Crystal & Space group & System & Functional & Remark & Result & experiment \\
\hline
Sr6IrO & P-31m & uniaxial strain ε = +1.6% along [0001] & r2SCAN+SOC & - & volume 40.7 Å³ per atom & - \\
K2MgCoH6 & P-3m1 & - & PBEsol+DMFT & - & calculated band gap 0.00 eV & - \\
cotunnite-type PbBr2 & - & - & HSE06 & - & calculated band gap 3.96 eV & optical gap 3.93 eV (8 K, two-photon excitation spectroscopy) \\
KBaMo6Te6 & P-6 & - & r2SCAN+SOC & - & density of states within about 0.4 eV of the Fermi level 0.278 states/eV per atom & - \\
VGe2 & P6_222 & (11-20) biaxial strain, ε = +1.2% & r²SCAN & - & volume 14.7 Å³ per atom & - \\
Ag2Al & Pmmn & (001) biaxial strain, ε = -0.5% & r²SCAN & - & lattice constant a 2.953 Å; lattice constant b 3.941 Å; lattice constant c 8.552 Å; density 8.099 g/cm³; mean distance to the nearest neighbour 2.758 Å; shortest distance from Al to its first shell of neighbours 2.743 Å & unstrained Ag2Al (Mg type (hP2), P63/mmc): density 8.12 g/cm³ \\
YNi4B & P6/mmm & at 10 GPa & PBEsol & - & volume 11.4 Å³ per atom & - \\
Cu2ZnO4 & I4_1/a & - & PET-OMat-S (machine-learned potential) & - & volume 10.1 Å³ per atom & - \\
Li2CdTe2 & P2_1/m & P = 1 GPa & r²SCAN & - & mean electron effective mass 0.33 electron masses & - \\
RbTaP2O8 & C2/m & uniaxial strain ε = +1% along [001] & AM05 & doubtful & mean electron effective mass 1.08 electron masses & - \\
Sr2AgSn & P2_1/m & - & PBEsol & - & lowest optical phonon at the zone centre (negative if imaginary) 51.71 cm⁻¹ & - \\
TiMo2Si3C6 & P3m1 & - & LDA & - & density of states within about 0.4 eV of the Fermi level 0.326 states/eV per atom & - \\